Calculated properties

Crystal & Symmetry & System & Functional & Remark & Highest Γ-point phonon frequency [cm-1] & measured \\
\hline
trigonal CoNi$_{2}$In$_{2}$ & #156 & - & DFT-PBEsol & without LO-TO splitting & 242 & - \\
trigonal Mg$_{2}$Pd$_{3}$Sb & #164 & - & DFT-PBEsol & without LO-TO splitting & 264 & - \\
trigonal ordered Hf$_{1.5}$Zr$_{0.5}$CS & #156 & - & DFT-PBEsol & without LO-TO splitting & 609 & - \\
In6WO12 & R-3 & +1.5% biaxial strain in the (0001) plane & DFT (r2SCAN) & without LO-TO splitting & 816 & - \\
monoclinic Pb$_{2}$HgSn$_{3}$Se$_{6}$ & #12 & -2% uniaxial strain along [010] & DFT-PBEsol & without LO-TO splitting & 149 & - \\
tetragonal WPtCu & #129 & - & WC & without LO-TO splitting & 254 & - \\
rhombohedral HgIn$_{4}$Sb$_{4}$S & #160 & - & PET-OMat-S (machine-learned potential) & without LO-TO splitting & 276 & - \\
rhombohedral CsOsF$_{6}$ & #166 & - & HISS & without LO-TO splitting & 715 & - \\
BeHgS2 & Cm & +1.5% biaxial strain in the (001) plane, other dimensions held & DFT-PBEsol & without LO-TO splitting & 534 & - \\
HfO2 & P42/nmc & -3.6% biaxial strain in the (001) plane & DFT (r2SCAN) & without LO-TO splitting & 766 & unstrained HfO2 (P21/c): highest zone-centre phonon 773 cm⁻¹ (Raman scattering) \\
tetragonal ordered Ga$_{0.2}$In$_{0.8}$N & #119 & on the lattice of ScIn4N5 & DFT-PBEsol & without LO-TO splitting & 564 & - \\
CsFeF6 & R-3m & - & DFT-PBEsol & without LO-TO splitting & 667 & - \\
rhombohedral ordered Na$_{0.5}$K$_{0.5}$F & #166 & - & DFT-PBEsol & without LO-TO splitting & 282 & - \\
P2S3 & P21/c & on the lattice of As2S3 & PET-OMat-S+D3(BJ) (machine-learned potential) & without LO-TO splitting & 479 & - \\
L12 Au$_{3}$Cu & - & +2% biaxial strain in the (110) plane, other dimensions held & hybrid DFT (HSE06) & without LO-TO splitting & 141 & - \\
tetragonal Au$_{3}$P$_{2}$ & #115 & - & DFT-PBEsol & without LO-TO splitting & 260 & - \\
tetragonal BaIn$_{2}$Ga$_{2}$ & #139 & +3.6% biaxial strain in the (110) plane & hybrid DFT (HSE06) & without LO-TO splitting & 182 & - \\
Mo3WO12 & P1 & -1.5% biaxial strain in the (001) plane & DFT-PBEsol & without LO-TO splitting & 1025 & - \\
hexagonal AlB$_{2}$ & #191 & - & DFT-PBEsol & without LO-TO splitting & 988 & highest zone-centre phonon 980 cm⁻¹ (hexagonal AlB2-type, Raman scattering) \\
Mo2VC2 & R-3m & - & PET-OMat-S (machine-learned potential) & without LO-TO splitting & 657 & - \\
tetradymite-type Te2Bi2Se & R-3m & - & r²SCAN+D3(BJ) & without LO-TO splitting & 156 & highest zone-centre phonon 154.6 cm⁻¹ (ordered tetradymite, quintuple layers Te-Bi-Se-Bi-Te, single crystal, 10 K, Raman scattering) \\
tetragonal ScW$_{2}$Si$_{2}$ & #127 & - & DFT-PBEsol & without LO-TO splitting & 453 & - \\
B5N2P2As & I-4m2 & at 2.5 GPa & DFT-PBEsol & without LO-TO splitting & 926 & - \\
orthorhombic Ba$_{2}$GaSi & #38 & - & SevenNet-0 (machine-learned potential) & without LO-TO splitting & 186 & - \\